DFT results

AgCuSn (space group I4/mmm), +1.2% uniaxial strain along [110] by GGA-PBE → average transverse strain -0.356 %
hexagonal Mn₃Co₃AsP₂ (space group P6̄2m), sheared by +6.75% between the [11̄00] and [112̄0] axes by PW91 (remark: doubtful: it includes the strain energy of another functional's geometry) → strain energy 14.37 meV/atom
rutile GeO2 (space group P42/mnm), -3.6% uniaxial strain along [001] by GGA-PBEsol (remark: without LO-TO splitting) → highest optical phonon frequency at Γ 826 cm^-1 [lab value: unstrained GeO2 (rutile-type, P42/mnm): highest zone-centre phonon 873 cm⁻¹ (300 K, micro-Raman spectroscopy)]
orthorhombic PdInSn (space group Amm2), same cell size and shape as CuInSn by GGA-PBEsol (remark: doubtful) → near-Fermi-level density of states (DOS, window half-width ≈ 0.2 eV) 0.498 states/eV per atom
orthorhombic PtIrGe₂ (space group Pmc2₁), under biaxial strain of +1.6% in the (001) plane by DFT-LDA → theoretical electronic band gap 0.00 eV
monoclinic Sc₂AlIn₃N₆ (space group C2/m), sheared by +2.25% between the [100] and [010] axes by r²SCAN → directional harmonic mean hole mass ⟨1/mh*⟩⁻¹ 0.510 m0, strain energy 2.541 meV/atom, shear stress σs 3.123 GPa
GeS, sheet, +1.6% uniaxial strain in its plane, at right angles to a shortest lattice vector by GGA-PBE → ionization potential (IP) 4.56 eV
FeSi-type RuSi (space group P213) by TPSS → theoretical direct band gap 0.338 eV [lab value: band gap 0.26 eV (electrical transport)]
tetragonal TiGeO₄ (space group P4̄2₁m), same cell size and shape as SnGeO₄ by HSE → theoretical direct band gap 2.931 eV
KNaGeAs2 (space group Ima2) by HSE06@PBE → theoretical direct band gap 1.384 eV
orthorhombic Sr₂HfTiO₆ (space group Pmm2) by TPSS (remark: doubtful: it includes the strain energy of another functional's geometry) → E_f -3.30 eV atom⁻¹
monoclinic HfZrTi₂O₈ (space group Pm), under biaxial strain of +2% in the (001) plane by GGA-PBE → strain energy 8.039 meV/atom, direction-averaged in-plane stress σip (positive for tension) 5.618 GPa
rock-salt ScN (space group Fm-3m) by SCAN → volume 11.3 Å3/atom [lab value: volume 11.46 Å³/atom (diffraction)]
tetragonal B₂NAs (space group P4̄m2) by DFT-LDA → lowest zone-center optical phonon frequency (negative if imaginary) 312.5 cm^-1
WTiAl10 (space group P312), -2% uniaxial strain along [0001] by PET-OMAD-S (machine-learned potential) → volume 15.3 Å3/atom
SnSTe (space group P-6m2) by DFT-LDA → near-Fermi-level density of states (DOS, window half-width ≈ 0.2 eV) 0.434 states/eV per atom
monoclinic LiTiS₂ (space group C2/m), same cell size and shape as LiCrS₂ by GGA-PBE → near-Fermi-level density of states (DOS, window half-width ≈ 0.4 eV) 0.462 states/eV per atom
Mn3Fe3Ga2 (space group Amm2), +3% biaxial strain in the (010) plane by SevenNet-0 (machine-learned potential) → strain energy 11.55 meV/atom, direction-averaged in-plane stress σip (positive for tension) 4.930 GPa
monoclinic In₂Si₂O₇ (space group C2/m), +2.4% strain along the [100] axis, no transverse cell relaxation by GGA-PBEsol → strain energy 5.227 meV/atom, σ_uniaxial (tensile > 0) 6.029 GPa
tetragonal LaLuGa₂O₆ (space group P4/mmm) by r²SCAN → directional harmonic mean hole mass ⟨1/mh*⟩⁻¹ 0.888 m0
wurtzite AlN (space group P63mc), +2% uniaxial strain along [0001], other dimensions held by HSE03 → theoretical electronic band gap 5.19 eV [lab value: unstrained AlN (P63mc): band gap 6.28 eV]
HfZrO4 (space group P-4m2) by GGA-PBE → conduction-band effective mass 0.88 m0
rhombohedral PbZnSeTe (space group R3m) by GGA-PBEsol → lowest zone-center optical phonon frequency (negative if imaginary) 59.69 cm^-1
tetragonal Pb₃ZrPtSe₇ (space group I4mm) by GGA-PBEsol → crystallographic density Dx 7.531 g/cm3, average nearest-neighbour interatomic distance 2.621 Å, unit-cell edge length a 4.982 Å, cell length c 25.95 Å, average first-shell bond length around the Se site 2.585 Å